Computed values

| Crystal | Space group | Case | Theory | Remark | Result | experimental value |
|---|---|---|---|---|---|---|
| cadmium tin selenide CdSn3Se4 | P4/mmm | - | HSE03 | - | density of states N(E) averaged over approximately E_F ± 0.2 eV 0.057 states/eV per atom; shear modulus (VRH average) 28.38 GPa; Young's modulus E in the Hill approximation 72.24 GPa; C11 87.42 GPa; C12 49.25 GPa; C13 19.42 GPa | - |
| tantalum silicide Ta3Si4 | I4/mmm | - | rVV10 | - | density of states N(E) averaged over approximately E_F ± 0.2 eV 0.426 states/eV per atom | - |
| NiAu2CuSn2 | Immm | +2.25% uniaxial strain along [001], other dimensions held | vdW-DF2 | - | density of states N(E) averaged over approximately E_F ± 0.2 eV 0.575 states/eV per atom | - |
| Cr-Mn-Ru compound CrMn2Ru | Fm-3m | lattice parameters set to CrMn2Ni values | r²SCAN+rVV10 | doubtful: a control may not isolate what it is meant to, or may not be quite as described | density of states N(E) averaged over approximately E_F ± 0.2 eV 1.608 states/eV per atom; average electron speed at the Fermi level 2.873 10⁵ m/s; spin polarization near the Fermi level -18.49 %; maximum site-projected spin moment 3.158 Bohr magnetons | - |
| tantalum tungsten niobium phosphide TaWNb2P4 | Fmm2 | - | r²SCAN+SOC | - | density of states N(E) averaged over approximately E_F ± 0.2 eV 0.298 states/eV per atom | - |
| Au-Ag compound Au3Ag2 | C2/m | - | DFT-LDA | - | density of states N(E) averaged over approximately E_F ± 0.2 eV 0.258 states/eV per atom | - |
| MoAl2 | P4/mmm | - | MS-B86bl | - | density of states N(E) averaged over approximately E_F ± 0.2 eV 0.476 states/eV per atom; average electron speed at the Fermi level 4.263 10⁵ m/s | - |
| NiMoO3 | R-3 | -1% biaxial strain in the (0001) plane | hybrid DFT (HSE06) | doubtful: the run may have ended in a false, metastable or unconverged electronic or spin state | density of states N(E) averaged over approximately E_F ± 0.2 eV 0.205 states/eV per atom; spin polarization near the Fermi level 98.42 %; maximum site-projected spin moment 1.645 Bohr magnetons | - |
| Ir-Cu compound IrCu | R-3m | - | DFT (r2SCAN) | - | density of states N(E) averaged over approximately E_F ± 0.2 eV 1.101 states/eV per atom; average electron speed at the Fermi level 3.855 10⁵ m/s | - |
| ZrSeTe | C2/m | +0.8% strain applied along the [100] axis | DFT-LDA | - | density of states N(E) averaged over approximately E_F ± 0.2 eV 0.170 states/eV per atom | - |
| rhodium antimonide Rh5Sb3 | Cmmm | - | DFT (r2SCAN) | - | density of states N(E) averaged over approximately E_F ± 0.2 eV 0.857 states/eV per atom | - |
| Ni-Lu-Zn compound NiLuZn | P-62m | - | AM05 | - | density of states N(E) averaged over approximately E_F ± 0.2 eV 0.800 states/eV per atom | - |
| tungsten niobium antimonide W2NbSb | P4_2/mmc | lattice parameters set to Ta2NbSb values | DFT-LDA | - | density of states N(E) averaged over approximately E_F ± 0.2 eV 0.579 states/eV per atom | - |
| Zr-Ta compound Zr5Ta | P-62m | - | DFT (r2SCAN) | - | density of states N(E) averaged over approximately E_F ± 0.2 eV 1.206 states/eV per atom | - |
| AlPd2Ga | Cmcm | - | hybrid DFT (HSE06) | - | density of states N(E) averaged over approximately E_F ± 0.2 eV 0.245 states/eV per atom | - |
| Zr4Mo | I4/m | - | DFT (r2SCAN) | - | density of states N(E) averaged over approximately E_F ± 0.2 eV 1.169 states/eV per atom; isotropically averaged Drude plasma energy 4.146 eV; basal-plane Drude plasma energy ħω_p 3.996 eV; ω_p ∥ c 4.430 eV; ⟨ρλ⟩ (orientational average) 10.72 10⁻¹⁶ Ω m²; ρλ perpendicular to the c-axis 11.92 10⁻¹⁶ Ω m² | - |
| YRu2GeSi | I4mm | +3% biaxial strain parallel to (001) | r²SCAN+SOC | doubtful: the average over energy may be far from the value at the Fermi level itself, and can even change the other way | density of states N(E) averaged over approximately E_F ± 0.2 eV 0.429 states/eV per atom | - |
| Ga3BNSb3 | Amm2 | - | DFT (PBEsol) | - | density of states N(E) averaged over approximately E_F ± 0.2 eV 0.205 states/eV per atom; shear modulus (VRH average) 36.58 GPa; Young's modulus E in the Hill approximation 93.97 GPa; Poisson's ratio (Voigt–Reuss–Hill average) 0.285; longitudinal wave speed c_L in a polycrystal 4.518 km/s; isotropic aggregate V_S 2.479 km/s | - |
| vanadium ditelluride (VTe2) | P6_3mc | - | DFT-LDA | - | density of states N(E) averaged over approximately E_F ± 0.2 eV 0.869 states/eV per atom; maximum site-projected spin moment 0.000 Bohr magnetons; spin polarization near the Fermi level 15.01 % | - |
| tin molybdenum germanide SnMoGe2 | Pmc2_1 | lattice parameters set to SnPbGe2 values | hybrid DFT (HSE06) | - | density of states N(E) averaged over approximately E_F ± 0.2 eV 0.144 states/eV per atom; spin polarization near the Fermi level 97.64 %; maximum site-projected spin moment 1.978 Bohr magnetons | - |
| Nb-Cu compound Nb7Cu | P4/mmm | lattice parameters set to Nb7Au values | DFT (r2SCAN) | doubtful: the average over energy may be far from the value at the Fermi level itself, and can even change the other way | density of states N(E) averaged over approximately E_F ± 0.2 eV 1.011 states/eV per atom | - |
| L10 CoPt | - | uniaxial ε_[110] = +2.4%, ε_⊥ = 0 | LAK | - | density of states N(E) averaged over approximately E_F ± 0.2 eV 0.803 states/eV per atom; average electron speed at the Fermi level 4.400 10⁵ m/s; spin polarization near the Fermi level -65.80 %; maximum site-projected spin moment 2.310 Bohr magnetons; strain energy per atom 3.589 meV per atom; uniaxial normal stress (compression negative) 3.850 GPa | CoPt (P4/mmm): ordered moment 1.7 μB (for Co, on a powder) |
| Ta-V compound Ta5V | P4/mmm | - | DFT-LDA | - | density of states N(E) averaged over approximately E_F ± 0.2 eV 1.481 states/eV per atom | - |
| tantalum niobium molybdenum carbide Ta2NbMoC3 | R3m | - | vdW-DF-cx | - | density of states N(E) averaged over approximately E_F ± 0.2 eV 0.444 states/eV per atom | - |